Crystal  Space group  System  Theory  Remark  Result  lab value
cubic perovskite PbSnO3  Pm-3m  +2% uniaxial strain along [001]  vdW-DF-C09  -  computed direct gap Eg,dir 1.923 eV  unstrained PbSnO3 (Fd-3m): band gap = 2.8 eV (powder, UV-vis diffuse reflectance)
CdHgSSe  P3m1, No. 156  -3% biaxial strain in the (0001) plane  DFT-r2SCAN  -  volume per atom 27 Å³/atom  -
BaSrHfTiO6  P4_2/mmc, No. 131  -  DFT-PBE  -  volume per atom 14 Å³/atom  -
Ta2S5  C2/m, No. 12  -  RPBE  -  ΔHf -0.7 eV/atom  -
monoclinic indium monoselenide  -  -  SevenNet-0+D3(BJ) (machine-learned potential)  -  lowest zone-center optical phonon frequency (negative if imaginary) 31.84 cm⁻¹  -
AlP3N4  Imm2, No. 44  -  DFT (LDA)  -  electronic density of states near the Fermi level (within about 0.2 eV) 0.233 states/eV per atom  -
ordered Ge0.5Si0.5O2  P2_1, No. 4  +1% biaxial strain in the (001) plane  DFT (LDA)  -  lattice parameter along the a axis 4.942 angstrom; b 4.969 angstrom; cell parameter along the c axis 6.879 angstrom; volumetric mass density 3.238 g/cc; average nearest-neighbor distance 1.658 angstrom; distance from oxygen to the closest atom in its first coordination shell 1.612 angstrom  -
NaTlSb2Se4  C2/m  -1% uniaxial strain along [001]  DFT-PBE  -  E(ε) − E(0) 0.384 meV per atom; σ (uniaxial, tension positive) -0.436 GPa  -
Y2PCl3  P4/mmm, No. 123  +2% uniaxial strain along [110]  DFT-PBEsol  -  electronic density of states near the Fermi level (within about 0.2 eV) 0.263 states/eV per atom; E(ε) − E(0) 2.799 meV per atom; σ (uniaxial, tension positive) 1.747 GPa  -
In4Ga4P5As3  P1, No. 1  -  DFT-PBE  -  electron effective mass 0.03 mₑ  -
SnGe2SiO8  Cmm2, No. 35  -  DFT (LDA)  -  ΔHf -2.2 eV/atom  -
SnCSi6  P-42m, No. 111  +2.25% uniaxial strain along [001]  DFT (LDA)  -  E(ε) − E(0) 3.098 meV per atom; σ (uniaxial, tension positive) 2.484 GPa  -
ordered CdSe0.375Te0.625  Pm, No. 6  Pm order with 50% unlike pairs  LAK  doubtful: it includes the strain energy of another functional's geometry  ΔHf -0.7 eV/atom  -
Hg2ZnS2Se  I-4m2, No. 119  -  rSCAN  doubtful: it includes the strain energy of another functional's geometry  ΔHf -0.5 eV/atom  -
gallium  R-3m, No. 166  -  DFT-r2SCAN  -  volume per atom 22 Å³/atom  Ga (Cmcm): volume = 18.68 Å³/atom (257 K, diffraction)
CdZnGa4O8  F-43m, No. 216  -  DFT-PBE  -  electron effective mass 0.22 mₑ  -
PbSi5Ge4C2  Cm, No. 8  +1% biaxial strain in the (001) plane  DFT-r2SCAN  -  d_max from Pb to its first coordination shell 2.661 angstrom; (001) out-of-plane strain -0.420 %  -
AgAu2  Immm, No. 71  -3% biaxial strain in the (001) plane  DFT (LDA)  -  volume per atom 16 Å³/atom  -
W4Mo3N7  P3m1  -  PET-OMat-S (machine-learned potential)  -  GH 130.7 GPa; Hill-averaged Young's modulus 348.9 GPa; E_rel (reference: P-6m2 ordering, 21% unlike pairs) 0.579 meV per atom; isotropic Poisson ratio (VRH) 0.335; longitudinal wave speed cL in a polycrystal 6.383 km s⁻¹; polycrystalline shear wave velocity 3.179 km s⁻¹  -
TiSTe  -  sheet, +1% uniaxial strain along a shortest lattice vector  DFT-PBE  doubtful  work function φ 5.0 eV  -
CsBiF4  R-3m, No. 166  +2.25% shear strain between [0001] and [1-100]  DFT-PBEsol  -  E(ε) − E(0) 0.602 meV per atom; shearing stress 0.431 GPa  -
Ta2V3CN4  P3m1, No. 156  -  MACE-MPA-0 (machine-learned potential)  -  lowest zone-center optical phonon frequency (negative if imaginary) 43.05 cm⁻¹  -
Zr2WVO8  Cmmm  -0.5% biaxial strain in the (001) plane  DFT-r2SCAN  -  computed band-gap energy 0.0 eV  -
wurtzite indium antimonide  -  -1.5% uniaxial strain along [1-100]  DFT-r2SCAN  -  lowest zone-center optical phonon frequency (negative if imaginary) 31.12 cm⁻¹  -
Cr3Fe3Ga2  Amm2, No. 38  -  SevenNet-l3i5 (machine-learned potential)  doubtful: it relaxed to a cell whose proportions differ from the given one's by over 8%  incompressibility 170 GPa  -
CoNiCu  I4mm, No. 107  +1% uniaxial strain along [110], other dimensions held  DFT-PBEsol  -  electronic density of states near the Fermi level (within about 0.2 eV) 0.877 states/eV per atom; average vF 3.221 10⁵ m/s; DOS spin polarization near EF -63.97 %; maximum spin magnetic moment on a single atom 1.679 Bohr magnetons; E(ε) − E(0) 0.939 meV per atom; σ (uniaxial, tension positive) 2.740 GPa  -
nickel niobate  P-1, No. 2  -  DFT-PBEsol  -  volumetric mass density 5.199 g/cc; average nearest-neighbor distance 1.842 angstrom; lattice parameter along the a axis 4.974 angstrom; b 7.367 angstrom; cell parameter along the c axis 9.142 angstrom; avg. 1NN shell distance (Nb site) 1.873 angstrom  -
ordered Hf0.5Ti0.5O2  I-4m2, No. 119  -1.6% biaxial strain in the (001) plane  DFT-PBE  -  volume per atom 13 Å³/atom  -
ordered Mg0.5Zn0.5Te  P3m1, No. 156  -  DFT (LDA)  doubtful  lowest zone-center optical phonon frequency (negative if imaginary) 32.25 cm⁻¹  -
Sr2RuO2S2  Imm2  +2% biaxial strain in the (001) plane, other dimensions held  DFT-r2SCAN  -  E(ε) − E(0) 9.931 meV per atom; average in-plane stress (tensile positive) 4.297 GPa  -
Ga2SSeTe  -  sheet, on the lattice of Sb2SSeTe  DFT-PBE  -  electronic density of states near the Fermi level (within about 0.2 eV) 0.454 states/eV per atom  -
ZrVS4  P-6m2, No. 187  -  PBE+D3(BJ)  -  total magnetic moment per atom 0.1 μB/atom  -